DFT results

When orthorhombic HfNb3Si4 (Pmmm, no. 47) is calculated with PET-OMAD-S (machine-learned potential), the lowest optical phonon at the zone centre (negative if imaginary) is -62.57 cm⁻¹. We ran SCAN on trigonal MoReS3Te (P3m1, no. 156) (remark: doubtful: it includes the strain energy of another functional's geometry) and found that its energy of formation is -0.4 eV per atom. When α-mercurous molybdate (+2.4% uniaxial strain along [001]) is calculated with HSE06@PBE, the theoretical band gap is 2.6 eV. When tetragonal SnCdS2 (P4/mmm, no. 123) (+1% uniaxial strain along [100]) is calculated with PBEsol (remark: without LO-TO splitting), the top optical phonon is 201 cm⁻¹. When hexagonal CoCu (P63/mmc, no. 194) is calculated with PBE, the density of states within about 0.4 eV of the Fermi level is 0.974 states/eV per atom, the spin polarisation near the Fermi level is -63.19 % and the largest spin moment on one atom is 1.595 μB. When cubic Ge5C3 (P-43m, no. 215) (-2% uniaxial strain along [001]) is calculated with PET-OMat-S (machine-learned potential), the lowest optical phonon at the zone centre (negative if imaginary) is 137.4 cm⁻¹. We ran SevenNet-0 (machine-learned potential) on monoclinic Ru3Co2Al5 (P2/m, no. 10) (+1% uniaxial strain along [100]) and found that its energy relative to the unstrained cell is 0.637 meV/atom and its uniaxial stress, positive in tension is 1.556 GPa. When fcc cobalt is calculated with PBEsol, the lattice constant a is 3.464 Å, the density is 9.416 g/cm³ and the mean distance to the nearest neighbour is 2.450 Å. Experimentally, it has a = 3.55 Å (β, fcc) and a density of 8.8 g/cm³ (fcc, 298 K). We ran PBE on orthorhombic MnFePd2 (Pmmm, no. 47) (on the lattice of MnFeNi2) (remark: doubtful) and found that its density of states within about 0.2 eV of the Fermi level is 0.941 states/eV per atom. We ran r²SCAN on hexagonal Pb6S5Se (P-6m2, no. 187) (remark: doubtful) and found that its mean electron mass is 0.30 electron masses. When monoclinic GeSi7 (Pm, no. 6) (on the lattice of SnSi7) is calculated with HSEsol, the theoretical smallest direct gap is 1.025 eV. When rhombohedral Zr2NS (R-3m, no. 166) is calculated with LDA, the density of states within about 0.2 eV of the Fermi level is 0.371 states/eV per atom and the mean Fermi velocity is 5.918 10⁵ m/s. When rhombohedral In5P3As2 (R3m, no. 160) is calculated with PBEsol, the volume is 26 Å³ per atom. We ran PBE on orthorhombic TaNbP2 (Imm2, no. 44) and found that its energy of formation is -1.0 eV per atom. When Au3In3N2Bi2 (P4mm) is calculated with r²SCAN, the density of states within about 0.2 eV of the Fermi level is 0.397 states/eV per atom. We ran SevenNet-l3i5+D3(BJ) (machine-learned potential) on alpha-Bi2SeO5 (Aem2) and found that its volume is 16 Å³ per atom. Experimentally, it has a volume of 15.91 Å³/atom (293 K, diffraction).